Benchmark for Yb2Te4SO14 (P-1)

### Volume
| source | value | notes |
|---|---|---|
| measured | 13.84 Å³/atom | 100 K, diffraction |
| r2SCAN | 14.17 Å³/atom | calculated |